Within r2SCAN+U, tetragonal SnBa$_2$Si$_2$O$_8$ (P4bm) is found to have a magnetic moment of 0.00 μB/atom. CsErTe2 (R-3m) was studied in r2SCAN+rVV10 (remark: 4f moments left out), where its magnetic moment equals 0.00 μB/atom. orthorhombic In$_{11}$Ni$_6$La$_5$ (Cmmm) was studied in r2SCAN, where its magnetic moment equals 0.00 μB/atom. Within HSE06, orthorhombic Sc$_2$Sr$_2$O$_5$ (Cmce) is found to have a magnetic moment of 0.00 μB/atom. rhombohedral Ge$_3$Ir$_2$Te$_3$ (R-3) was studied in r2SCAN, where its magnetic moment equals 0.00 μB/atom. trigonal Sr$_2$BaO$_3$ (P-3m1) was studied in r2SCAN, where its magnetic moment equals 0.00 μB/atom. rhombohedral CoSnB$_2$O$_6$ (R-3) was studied in r2SCAN+U (remark: the magnetic order is undecided), where its magnetic moment equals 0.30 μB/atom. As measured, it has a saturation moment per atom of 0.213 μB (powder, in a saturating field, 1.8 K, saturation magnetization in fields up to 14 T). triclinic Sn$_2$Li$_2$S$_3$ (P-1) was studied in r2SCAN+rVV10, where its magnetic moment equals 0.00 μB/atom. Within r2SCAN, cubic calcium monophosphide (Fm-3m) (remark: the magnetic order is undecided) is found to have a magnetic moment of 0.00 μB/atom. Within r2SCANh, zinc-blende cadmium sulphide (F-43m) is found to have a magnetic moment of 0.00 μB/atom. Within r2SCAN, tetragonal In$_{16}$Ni$_3$Ca$_4$ (P4/mmm) is found to have a magnetic moment of 0.00 μB/atom. Within PBE0, triclinic SnHf$_3$O$_8$ (P1) is found to have a magnetic moment of 0.00 μB/atom. BaSm2CoO5 (Imm2) was studied in r2SCAN+U (remark: 4f moments left out), where its magnetic moment equals 0.00 μB/atom. MnNbCl6 (P-31c) was studied in r2SCAN+U (remark: the magnetic order is undecided), where its magnetic moment equals 0.75 μB/atom. BiScO3 (C2/c) was studied in r2SCANh, where its magnetic moment equals 0.00 μB/atom. Within optB86b-vdW, tetragonal CuYAs$_2$ (P4/nmm) is found to have a magnetic moment of 0.00 μB/atom.